Simulation summary

Compound; Symmetry; System; Theory; Remark; Result; lab value
Co2AgAu; P-6m2; -; PBEsol; -; "electronic density of states near the Fermi level (within about 0.2 eV) 1.223 states/eV per atom; near-EF spin polarization -74.81 %; maximum local spin moment 1.862 μ_B"; -
CdPbAs2; P-4m2; at 2 GPa; PET-OMAD-S (machine-learned potential); -; V/N 28.3 A^3/atom; -
Pb7S6Se; C2/m, #12; -; mBJ; -; computed minimum direct band gap 1.144 eV; -
Al2Sc2YP5; R3m, #160; -; MACE-MPA-0 (machine-learned potential); without LO-TO splitting; ω_max(Γ) 327 1/cm; -
VCoO4; Cmmm, #65; -; LAK; -; electronic density of states near the Fermi level (within about 0.2 eV) 0.298 states/eV per atom; -
W3TaO8; Pmmm, #47; (100) in-plane biaxial strain of -2.25%; revTPSS; -; electronic density of states near the Fermi level (within about 0.4 eV) 0.421 states/eV per atom; -
CsCl-type caesium bromide; Pm-3m, #221; under 6 GPa; LDA; without LO-TO splitting; ω_max(Γ) 125 1/cm; CsBr (Pm-3m) at ambient pressure: highest zone-centre phonon 76.39 cm⁻¹ (measured phonon dispersion)
barium monoselenide; Fm-3m, #225; in the BaTe lattice; PBE; -; "Poisson's ratio from the Hill-averaged bulk and shear moduli 0.156; longitudinal acoustic velocity (polycrystalline average) 2.822 km s⁻¹; polycrystalline transverse sound velocity 1.801 km s⁻¹; ΘD (elastic) 166.9 K"; -